{"compound": "Ni3PdSi4", "space_group": "Pm", "system": "ε_biax = +3% in the (001) plane", "method": "PBEsol", "density of states within about 0.2 eV of the Fermi level [states/eV per atom]": 0.259, "energy relative to the unstrained cell [meV/atom]": 18.95, "mean in-plane stress, positive in tension [GPa]": 7.453}
{"compound": "SnCoH3", "space_group": "Cmcm", "system": "+3% axial strain along [001] at fixed cross-section", "method": "PBE+D3(BJ)", "density of states within about 0.2 eV of the Fermi level [states/eV per atom]": 0.405, "energy relative to the unstrained cell [meV/atom]": 2.542, "uniaxial stress, positive in tension [GPa]": 2.882}
{"compound": "C15 Cu2Mg", "system": "ε_biax = -2.25% in the (111) plane", "method": "revPBE", "density of states within about 0.2 eV of the Fermi level [states/eV per atom]": 0.404}
{"compound": "Au3IrTi4", "space_group": "P4/mmm", "method": "PBE", "density of states within about 0.2 eV of the Fermi level [states/eV per atom]": 1.407}
{"compound": "Mn3SnC", "space_group": "Pm-3m", "system": "+2.4% biaxial strain in the (111) plane", "method": "WC", "density of states within about 0.2 eV of the Fermi level [states/eV per atom]": 0.788, "spin polarisation near the Fermi level [%]": -36.47, "largest spin moment on one atom [μB]": 1.046, "experiment": "unstrained Mn3SnC (cubic antiperovskite, Pm-3m): ordered moment = 2.4 μB (powder, for Mn, neutron diffraction)"}
{"compound": "AlNi2Hf2", "space_group": "P4/mbm", "system": "ε_biax = +0.8% in the (001) plane", "method": "PBE", "density of states within about 0.2 eV of the Fermi level [states/eV per atom]": 0.631, "energy relative to the unstrained cell [meV/atom]": 0.852, "mean in-plane stress, positive in tension [GPa]": 1.397}
{"compound": "Sn2Ni3Sb2", "space_group": "C2/m", "system": "ε_biax = +1% in the (100) plane", "method": "PBE", "density of states within about 0.2 eV of the Fermi level [states/eV per atom]": 0.429}
{"compound": "GdSc", "space_group": "Pm-3m", "method": "PBEsol", "remark": "not the ground state", "density of states within about 0.2 eV of the Fermi level [states/eV per atom]": 1.394, "mean Fermi velocity [10⁵ m/s]": 3.297, "spin polarisation near the Fermi level [%]": 8.06, "largest spin moment on one atom [μB]": 7.038}
{"compound": "Au2Hg2O5", "space_group": "P-3m1", "method": "PBEsol", "density of states within about 0.2 eV of the Fermi level [states/eV per atom]": 0.429}
{"compound": "Tl2Ba", "space_group": "P63/mmc", "method": "LDA", "remark": "doubtful", "density of states within about 0.2 eV of the Fermi level [states/eV per atom]": 0.163}
{"compound": "AlB2-type zirconium boride", "space_group": "P6/mmm", "method": "PBE", "density of states within about 0.2 eV of the Fermi level [states/eV per atom]": 0.104}
{"compound": "mercury(II) selenide", "space_group": "P3121", "system": "in the unit cell of HgS", "method": "r2SCAN+D3(BJ)", "remark": "doubtful", "density of states within about 0.2 eV of the Fermi level [states/eV per atom]": 0.382}